First-principles data

## NaBaIn2GaP4 (space group P-42m), -3% uniaxial strain along [001]
PBEsol+D3(BJ) results
remark: doubtful
density of states within about 0.2 eV of the Fermi level: 0.055 states/eV per atom

## NbW7 (space group P2/m)
optB88-vdW results
density of states within about 0.2 eV of the Fermi level: 0.434 states/eV per atom

## Au1 Li1 Sc1 Sn1 (space group F4̄3m)
WC results
density of states within about 0.2 eV of the Fermi level: 0.557 states/eV per atom
mean Fermi velocity: 4.063 10⁵ m/s

## As2 Cd1 Ga2 (space group Cmmm)
MS2 results
remark: doubtful
density of states within about 0.2 eV of the Fermi level: 0.380 states/eV per atom

## MnCo3PbGa3 (space group R3), +1% biaxial strain in the (0001) plane
PBEsol results
remark: doubtful
density of states within about 0.2 eV of the Fermi level: 0.443 states/eV per atom
spin polarisation near the Fermi level: -20.63 %

## In1 Sn3 (space group Fm3̄m)
PBEsol results
density of states within about 0.2 eV of the Fermi level: 0.582 states/eV per atom
mean Fermi velocity: 10.70 10⁵ m/s

## D03 Fe₃Si
RPBE+SOC results
density of states within about 0.2 eV of the Fermi level: 0.740 states/eV per atom
mean Fermi velocity: 2.531 10⁵ m/s
largest spin moment on one atom: 2.561 μB
experimental value: ordered moment 2.2 μB (for Fe, the larger of two, with eight Fe neighbours)

## Ge2 Ni3 (space group P6̄m2)
r2SCAN results
density of states within about 0.2 eV of the Fermi level: 0.446 states/eV per atom

## Se1 Sn1 Te1 (space group P3̄m1), on the lattice of WSeTe
LDA results
density of states within about 0.2 eV of the Fermi level: 0.574 states/eV per atom

## Na6 Sn2 Zn1 (space group C2/m)
PBEsol results
density of states within about 0.2 eV of the Fermi level: 0.110 states/eV per atom

## Ni1 Sb1 Te4 (space group P2/m), +1.6% biaxial strain in the (010) plane
LDA (VWN) results
density of states within about 0.2 eV of the Fermi level: 0.594 states/eV per atom

## Co1 Ge1 Ru1 Si1 (space group Pm)
WC results
density of states within about 0.2 eV of the Fermi level: 0.607 states/eV per atom
spin polarisation near the Fermi level: -23.28 %
largest spin moment on one atom: 0.569 μB

## Ag2 O4 Pb1 Ti1 (space group P3̄m1), at 4 GPa
LDA results
density of states within about 0.2 eV of the Fermi level: 0.509 states/eV per atom
spin polarisation near the Fermi level: 48.34 %
largest spin moment on one atom: 0.466 μB

## S2 Se2 Ta1 V1 (space group P3m1)
r2SCAN+rVV10 results
density of states within about 0.2 eV of the Fermi level: 0.435 states/eV per atom
spin polarisation near the Fermi level: 11.44 %
largest spin moment on one atom: 1.066 μB

## Mn1 Si1 (space group P6₃/mmc), started as NiAs type
optB88-vdW results
density of states within about 0.2 eV of the Fermi level: 0.956 states/eV per atom
mean Fermi velocity: 2.868 10⁵ m/s
spin polarisation near the Fermi level: -6.14 %
largest spin moment on one atom: 0.148 μB
experimental value: Mn1 Si1 (cubic B20, P213): ordered moment 0.4 μB (for Mn, 0 K)

## Al5 Co1 Cu1 (space group Cm)
PBEsol results
density of states within about 0.2 eV of the Fermi level: 0.370 states/eV per atom

## Hf2 Ni1 Ru1 (space group P4/mmm)
PBEsol results
density of states within about 0.2 eV of the Fermi level: 0.694 states/eV per atom

## MoGeSi (space group Cmmm), +2.4% uniaxial strain along [001]
revPBE results
remark: doubtful
density of states within about 0.2 eV of the Fermi level: 0.133 states/eV per atom

## Ag1 Al1 (space group Cmmm)
LDA results
density of states within about 0.2 eV of the Fermi level: 0.279 states/eV per atom
mean Fermi velocity: 10.63 10⁵ m/s

## Ag4 Bi1 Sb1 Sr1 (space group R3m)
SCAN results
density of states within about 0.2 eV of the Fermi level: 0.164 states/eV per atom

## L10 NiFe (space group P4/mmm)
PBEsol results
density of states within about 0.2 eV of the Fermi level: 0.612 states/eV per atom
mean Fermi velocity: 4.768 10⁵ m/s
spin polarisation near the Fermi level: -41.63 %
largest spin moment on one atom: 2.630 μB
Drude plasma energy (mean over directions): 6.519 eV
Drude plasma energy (in the basal plane): 6.587 eV
experimental value: Fe0.5Ni0.5 (alloy, Fm-3m): ordered moment 2.6 μB (for Fe, neutron diffraction and magnetometry)

## V2CN (space group P-3m1), +1% uniaxial strain along [0001]
PBEsol results
density of states within about 0.2 eV of the Fermi level: 0.839 states/eV per atom
spin polarisation near the Fermi level: -7.64 %
largest spin moment on one atom: 0.240 μB
energy relative to the unstrained cell: 1.795 meV/atom
uniaxial stress, positive in tension: 6.389 GPa

## P2 Ti1 V1 (space group Imm2)
PBE results
density of states within about 0.2 eV of the Fermi level: 0.915 states/eV per atom
mean Fermi velocity: 1.800 10⁵ m/s
spin polarisation near the Fermi level: -18.72 %
largest spin moment on one atom: 0.164 μB

## Ge1 Ni2 Pd2 Si3 (space group Pm), -3.6% biaxial strain in the (010) plane, other dimensions held
r2SCAN results
density of states within about 0.2 eV of the Fermi level: 0.235 states/eV per atom